Within r2SCAN+U, Sr3Co2O6 in Ccce is found to have a largest atomic moment of 2.75 μB, a magnetisation of 0.00 T and a lead of parallel spins over the best other order of -178 meV per magnetic atom. Experimentally, Sr3Co2O6 (R-3c) has a saturation moment per atom of 0.4091 μB (powder, in a saturating field, SQUID magnetometry). BaBiSnF7 in P2_1 was studied in r2SCAN, where its volume equals 16.6 Å³/atom. Within r2SCAN, RhNbO4 in P-42_1m is found to have a density of 6.43 g/cm³ and a cohesive energy of 5.93 eV/atom. Within r2SCAN, KBe4P3 in P4/mmm is found to have a density of 2.22 g/cm³, an energy above competing phases of -45 meV/atom and a cohesive energy of 3.75 eV/atom.